[HSE06 hybrid DFT] NaLi5MgTe4 (sodium lithium magnesium telluride) (C2/c): calculated minimum direct band gap = 3.36 eV
[HSE06 hybrid DFT] Ca3CdO4 (calcium cadmium oxide) (Pm-3m): calculated minimum direct band gap = 3.47 eV, calculated SOC-corrected band gap = 2.62 eV
[HSE06 hybrid DFT] ZnSiSb2 (I-42d): calculated minimum direct band gap = 1.30 eV, calculated SOC-corrected band gap = 0.95 eV
[HSE06 hybrid DFT] Li2MgGeSe4 (P21): calculated minimum direct band gap = 3.12 eV, calculated SOC-corrected band gap = 2.82 eV
[HSE06+D3] GaSbO3 (Pnma): calculated minimum direct band gap = 3.74 eV, calculated SOC-corrected band gap = 3.45 eV, density = 6.11 g cm⁻³, energy relative to the most stable decomposition products = 150 meV/atom
[HSE06 hybrid DFT] Tl3SbTe3 (P213): calculated minimum direct band gap = 1.22 eV
[HSE06 hybrid DFT] K6Ta4O13 (potassium tantalum oxide) (P4/mmm): calculated minimum direct band gap = 1.85 eV, calculated SOC-corrected band gap = 1.17 eV, density = 5.81 g cm⁻³, energy relative to the most stable decomposition products = 73 meV/atom
[HSE06 hybrid DFT] CaAu(BF4)F6 (P3): calculated minimum direct band gap = 4.52 eV
[HSE06 hybrid DFT] Zn2NBr (Pnma): calculated minimum direct band gap = 3.31 eV, calculated SOC-corrected band gap = 3.28 eV, density = 5.07 g cm⁻³, energy relative to the most stable decomposition products = -62 meV/atom; vs measured: Zn2NBr (Pna21): band gap 3.28 eV
[HSE06 hybrid DFT] LiCaMgInTe4 (I-4): calculated minimum direct band gap = 2.70 eV, calculated SOC-corrected band gap = 2.46 eV
[HSE06 hybrid DFT] Mg3In2Sn3As8 (magnesium indium tin arsenide) (P-42m): calculated minimum direct band gap = 0.87 eV, calculated SOC-corrected band gap = 0.77 eV
[r2SCAN+U] Ca4Fe14O25 (calcium iron oxide) (C2): calculated minimum direct band gap = 1.78 eV